LDA gives Hg3SeTe2 (I-4m2, No. 119) a Debye temperature from elastic constants of 139.1 K.
GGA-PBEsol predicts that Li2SbNbO6 (R-3) has a Debye temperature from elastic constants of 664.0 K.
r²SCAN gives Mo2RuCo (P4/mmm, No. 123) a Debye temperature from elastic constants of 473.5 K.
GGA-PBEsol gives Ge2CO6 (C2, No. 5) (on the lattice of Si2CO6) a Debye temperature from elastic constants of 430.6 K.
GGA-PBE gives NbTaB2 (P4/mmm) (on the lattice of NbTaC2) a Debye temperature from elastic constants of 631.6 K.
WC predicts that RuFeS4 (P2/m, No. 10) has a Debye temperature from elastic constants of 639.0 K.
GGA-PBEsol gives PbSi2N4 (P21/m) a Debye temperature from elastic constants of 407.4 K.
As measured, PbS (Fm-3m) has a Debye temperature of 228 K. rev-vdW-DF2 predicts that PbS (P63/mmc) (started as NiAs type) has a Debye temperature from elastic constants of 207.2 K.
PET-OMat-S+D3(BJ) (machine-learned potential) predicts that InGaSb2 (Pmc2_1, No. 26) has a Debye temperature from elastic constants of 208.2 K.
PET-OMat-S (machine-learned potential) predicts that Ga5AlSbAs5 (Pm, No. 6) has a Debye temperature from elastic constants of 307.2 K.
GGA-PBEsol predicts that β-Ge3N4 (P6_3/m, No. 176) has a Debye temperature from elastic constants of 561.3 K.
r²SCAN gives InGa2P3 (P3m1, No. 156) a Debye temperature from elastic constants of 390.6 K.
GGA-PBEsol predicts that ThMoB4 (Cmmm) has a Debye temperature from elastic constants of 678.3 K.
GGA-PBEsol gives InAl2Sb3 (P3m1) a Debye temperature from elastic constants of 245.7 K.
GGA-PBEsol predicts that RuIrGeSi (P4mm, No. 99) has a Debye temperature from elastic constants of 318.6 K.
GGA-PBE gives LiPO2 (R-3m, No. 166) a Debye temperature from elastic constants of 664.3 K.
GGA-PBEsol predicts that HfZrTi2N4 (Pmmm) has a Debye temperature from elastic constants of 698.3 K.
GGA-PBEsol predicts that TaRuRhAl (P4mm, No. 99) has a Debye temperature from elastic constants of 385.7 K.
rev-vdW-DF2 predicts that GeC3 (P-4m2, No. 115) has a Debye temperature from elastic constants of 1053 K.
Measurements on ZnTe (F-43m) find a Debye temperature of 225.3 K (from elastic constants, ultrasonic elastic constants at low temperature). PET-OMat-S (machine-learned potential) predicts that ZnTe (R3m, No. 160) has a Debye temperature from elastic constants of 199.8 K.
GGA-PBE predicts that Pb6S3SeTe2 (C2/m) has a Debye temperature from elastic constants of 196.9 K.
GFN1-xTB (tight binding) gives Al4Ga4P5As3 (Cm, No. 8) a Debye temperature from elastic constants of 366.6 K.
CHGNet 0.3.0 (machine-learned potential) predicts that CoVO4 (Cmmm) has a Debye temperature from elastic constants of 391.6 K.
GFN1-xTB (tight binding) gives GaAl3As4 (Pmm2) a Debye temperature from elastic constants of 307.2 K.
GGA-PBEsol predicts that NiZnGe2 (P-3m1, No. 164) has a Debye temperature from elastic constants of 317.9 K.
GGA-PBE gives Mg3CdZn2Se6 (P3m1, No. 156) a Debye temperature from elastic constants of 234.7 K.
PET-OMAD-S (machine-learned potential) predicts that GeSn3 (P2/m, No. 10) has a Debye temperature from elastic constants of 193.5 K.
GGA-PBEsol gives Cs2Ag2TiSe4 (P4_2/mcm, No. 132) a Debye temperature from elastic constants of 173.6 K.
LDA gives Ga3P2As (I-4m2, No. 119) a Debye temperature from elastic constants of 403.3 K.
PET-OMat-S (machine-learned potential) gives CSi4 (C2/m, No. 12) a Debye temperature from elastic constants of 692.5 K.
GGA-PBEsol gives FeAsI (Pmn2_1, No. 31) a Debye temperature from elastic constants of 371.0 K.
rev-vdW-DF2 gives SiC3 (P-4m2, No. 115) a Debye temperature from elastic constants of 1461 K.